DFT results

[r2SCAN+rVV10] cubic TiS2 in Fd-3m: net moment = 0.00 μB per atom
[r2SCAN meta-GGA] orthorhombic zirconium nitride bromide (ZrNBr) in Pmmn, orthorhombic: net moment = 0.00 μB per atom
[r2SCAN+rVV10] tetragonal Sr2NiO3Cl in P4/nmm, tetragonal (remark: the magnetic order is undecided): net moment = 0.14 μB per atom
[r2SCAN+rVV10] rhombohedral K2Sc2GeSe5 in R3m, rhombohedral: net moment = 0.00 μB per atom
[r2SCAN+U] monoclinic titanium tantalum oxide TiTa2O6 in C2/m, monoclinic: net moment = 0.00 μB per atom
[DFT (PBE)] thiospinel zinc thiochromite: net moment = 0.00 μB per atom [measured: saturation moment per atom = 0.8571 μB (single crystal, in a saturating field, 1.5 K, pulsed-field magnetisation)]
[r2SCAN meta-GGA] rhombohedral intermetallic CeRu5Al4 in R-3m, rhombohedral: net moment = 0.00 μB per atom
[DFT (PBE)] tetragonal rubidium sodium cobalt oxide RbNa2CoO4 in I-42m, tetragonal: net moment = 0.00 μB per atom
[DFT (PBE)] orthorhombic neodymium borate (NdBO3) in Pnma, orthorhombic (remark: 4f moments left out): net moment = 0.00 μB per atom
[r2SCAN meta-GGA] tetragonal intermetallic Mn2Ni4CuAl in I4/mmm, tetragonal: net moment = 1.23 μB per atom
[r2SCAN+rVV10] tetragonal thallium copper indium selenide TlCu2InSe4 in I-4, tetragonal: net moment = 0.00 μB per atom
[r2SCAN meta-GGA] triclinic cesium cadmium aluminum telluride CsCdAlTe3 in P1, triclinic: net moment = 0.00 μB per atom
[r2SCAN meta-GGA] rhombohedral Tl2GaTe3O12 in R-3m, rhombohedral: net moment = 0.06 μB per atom
[r2SCAN meta-GGA] orthorhombic intermetallic VRuOs in Ama2, orthorhombic: net moment = 0.29 μB per atom
[r2SCAN meta-GGA] hexagonal thallium magnesium vanadium oxide TlMgVO4 in P63, hexagonal: net moment = 0.00 μB per atom
[DFT (PBE)] orthorhombic intermetallic GdCu2 in Imma, orthorhombic: net moment = 0.00 μB per atom
[r2SCAN meta-GGA] SrCaZn4N4 in P-3m1: net moment = 0.00 μB per atom
[r2SCAN+rVV10] orthorhombic sodium nickel sulfide NaNi2S2 in Amm2, orthorhombic: net moment = 0.00 μB per atom
[DFT (PBE)] NaWPN4 in I-4: net moment = 0.00 μB per atom
[r2SCAN meta-GGA] orthorhombic intermetallic TbCuBe in Imma, orthorhombic (remark: 4f moments left out): net moment = 0.00 μB per atom
[r2SCAN meta-GGA] cubic calcium cerium fluoride CaCeF6 in Fm-3m, cubic: net moment = 0.00 μB per atom
[DFT (PBEsol)] tetragonal ordered Mg0.5Cd0.5S in I-42d, tetragonal: net moment = 0.00 μB per atom
[r2SCAN+rVV10] orthorhombic strontium hafnium telluride SrHfTe3 in Pnma, orthorhombic: net moment = 0.00 μB per atom
[r2SCAN meta-GGA] orthorhombic intermetallic LaNi3Pt2 in Cmmm, orthorhombic: net moment = 0.28 μB per atom
[r2SCAN+rVV10] Zn(OH)F in R3m: net moment = 0.00 μB per atom
[r2SCAN+rVV10] monoclinic silver gold telluride AgAuTe in Pc, monoclinic: net moment = 0.00 μB per atom
[r2SCAN meta-GGA] hexagonal scandium osmium silicide ScOsSi in P-62m, hexagonal: net moment = 0.00 μB per atom
[r2SCAN+rVV10] orthorhombic lead thorium fluoride PbThF6 in Cmme, orthorhombic: net moment = 0.00 μB per atom
[DFT (PBE)] orthorhombic cesium lithium oxide CsLi5O3 in Pmma, orthorhombic: net moment = 0.00 μB per atom
[HSE06+D3] alpha-palladium dichloride in Pnnm, orthorhombic: net moment = 0.00 μB per atom
[r2SCAN meta-GGA] Lu2Mg5S8 in Immm: net moment = 0.00 μB per atom
[r2SCAN meta-GGA] Sc3MnCo2C3 in Cccm: net moment = 0.00 μB per atom